Simulation summary

| Formula | Symmetry | System | experiment | Method | Result |
|---|---|---|---|---|---|
| Mo2IrB2 | Pnnm | (010) surface | - | DFT (PBEsol) | vacuum work function 5.26 eV |
| LiAsSe$_{2}$ | No. 9 | - | - | r2SCAN meta-GGA | magnetic moment per atom 0.00 Bohr magnetons per atom |
| (111) GaCuFe surface | No. 129 | - | - | r2SCAN meta-GGA | surface energy γ 1.48 J/m^2 |
| V$_{8}$In$_{7}$SbO$_{28}$ | No. 5 | - | - | r2SCAN+U | shear modulus G 41 GPa; E 110 GPa |
| LiMnO2 | Pmmn | - | - | r2SCAN+U | E$_{f}$(V_O) at the surface 4.01 eV |
| Bi5CoFe4O15 | R3c | - | - | r2SCAN meta-GGA | shear modulus G 47 GPa; E 124 GPa |
| zinc blende magnesium selenide | - | - | MgSe (NaCl type (B1), Fm-3m): formation enthalpy = -272 kJ/mol (298 K) | r2SCAN meta-GGA | E$_{f}$ -1.47 eV/atom |
| GaInAuCuSe$_{4}$ | No. 82 | - | - | HSE06+D3 | magnetic moment per atom 0.00 Bohr magnetons per atom |
| ZnBa$_{2}$P$_{2}$ | No. 72 | - | - | r2SCAN meta-GGA | calculated smallest direct band-gap energy E$_{g}$,dir 1.07 eV |
| HfAg$_{2}$Te$_{3}$ | No. 12 | - | - | r2SCAN+rVV10 | atomic volume 27.5 Å3/atom |
| Ti3Zn2O | P4132 | - | - | r2SCAN meta-GGA | atomic volume 13.2 Å3/atom |
| (210) IrNbGe surface | No. 62 | - | - | r2SCAN meta-GGA | surface energy γ 1.94 J/m^2 |
| In$_{3}$Tb$_{10}$Sb$_{3}$ | No. 189 | NSP calculation | - | r2SCAN+rVV10 | calculated density 8.46 g/cm3; DOS(E$_{F}$) 0.633 per eV per atom |
| jervisite (ScNaSi$_{2}$O$_{6}$) | - | - | - | HSE06 hybrid DFT | calculated smallest direct band-gap energy E$_{g}$,dir 7.21 eV; calculated density 3.19 g/cm3; decomposition energy (negative if stable) -25 meV/atom |
| Ni$_{9}$Co$_{3}$P$_{4}$ | No. 1 | - | - | r2SCAN meta-GGA | incompressibility 205 GPa |
| silver bismuth telluride | No. 166 | - | AgBiTe2 (P-3m1): volume = 29.89 Å³/atom (diffraction) | r2SCAN+rVV10 | atomic volume 29.1 Å3/atom |